At the PBEsol level, PtTi (R-3m) shows a V/N of 15 Å^3/atom. Measurements on PtTi (Pm-3m) find a volume of 16.26 Å³/atom (diffraction).
At the PET-OMAD-S (machine-learned potential) level, In6N4PAs (P3m1) (-2% biaxial strain in the (0001) plane) shows a V/N of 18 Å^3/atom.
According to vdW-DF-cx, WNbB2 (Amm2) has a V/N of 11 Å^3/atom.
According to PET-OMat-S (machine-learned potential), Mn3Al5 (Cmmm) (+1.5% biaxial strain in the (001) plane) has a V/N of 14 Å^3/atom.